Computed values

revPBE gives nickel (Ni) a magnetization M of 0.63 μB per atom. As measured, it has a saturation moment per atom of 0.616 μB (fcc, ground state, T = 0).

PBEsol predicts that a nanosheet of tin diselenide (SnSe2) (biaxially strained in plane by +3%) has an energy difference ΔE with respect to the unstrained lattice of 16.78 meV per atom and a mean in-plane stress (σ_xx + σ_yy)/2 (negative in compression) of 2.095 N/m.

PBE predicts that TiFe (Pm-3m) has a volume of 12.9 Å3/atom. In the lab, it shows a volume of 13.18 Å³/atom (diffraction).

PBEsol predicts that Y2Ni8GaAl (Cmmm) has a volume of 13.6 Å3/atom.

HSE06@PBE gives KSbS2 (C2/c) (shear strain of +1.12% between the [001] and [010] directions) a calculated bandgap of 2.27 eV. Experiment gives unstrained KSbS2 (C2/c) a band gap of 1.67 eV (polycrystal, 300 K, database entry flagged as not calculated).

SevenNet-0 (machine-learned potential) gives ScTaN2F2 (P-4m2) (at the lattice parameters of YTaN2F2) a lowest zone-center optical phonon frequency (negative if imaginary) of -93.88 cm⁻¹.

GLLB-SC gives a sheet of AsSbSTe2 a calculated min. direct gap of 1.153 eV.

HSE06 gives Ti2CO2 (I-4m2) (under uniaxial strain of +2% in the [100] direction) a calculated bandgap of 1.83 eV.

PBE+D3(BJ) predicts that TaNbO2S2 (Cm) (under biaxial strain of +2.4% in the (100) plane) has a cell parameter a of 11.21 Å, a unit-cell edge length b of 3.242 Å, a c-axis lattice parameter of 5.423 Å, a ρ_calc of 6.235 g/cc, a mean nearest-neighbour (NN) spacing of 2.206 Å and a minimum first-shell coordination distance d_min of Ta of 2.047 Å.

PBE gives ordered Sc0.6Al0.4N (R-3m) (under biaxial strain of +1.6% in the (0001) plane) a calculated min. direct gap of 1.647 eV.

PBEsol predicts that a nanosheet of Ta2Nb2SSe7 has an average DOS within approximately ±0.2 eV of the Fermi level of 0.582 states/eV per atom.

r²SCAN+D3(BJ)-ATM gives wurtzstannite silver zinc tin sulfide a formation energy per atom of -0.54 eV/atom.

PBE predicts that MnSbSe2I (C2/m) has a cell parameter a of 13.49 Å, a unit-cell edge length b of 4.061 Å, a c-axis lattice parameter of 10.22 Å, a ρ_calc of 5.477 g/cc, a mean nearest-neighbour (NN) spacing of 2.701 Å and a conventional unit-cell parameter β of 91.86 deg. In experiments on it, a = 13.319, b = 4.036, c = 10.105 Å (153 K, X-ray diffraction, on the paper's own axes).

PET-OMat-S (machine-learned potential) predicts that ZrVWC2 (R3m) (under biaxial strain of +1.2% in the (0001) plane) has a volume of 12.5 Å3/atom.

r²SCAN predicts that MgInGe (F-43m) has an average DOS within approximately ±0.2 eV of the Fermi level of 0.608 states/eV per atom and an average v_F of 7.903 10⁵ m/s.

PBEsol gives ordered Hf0.8Ti0.2N (I4/mmm) an average DOS within approximately ±0.2 eV of the Fermi level of 0.340 states/eV per atom.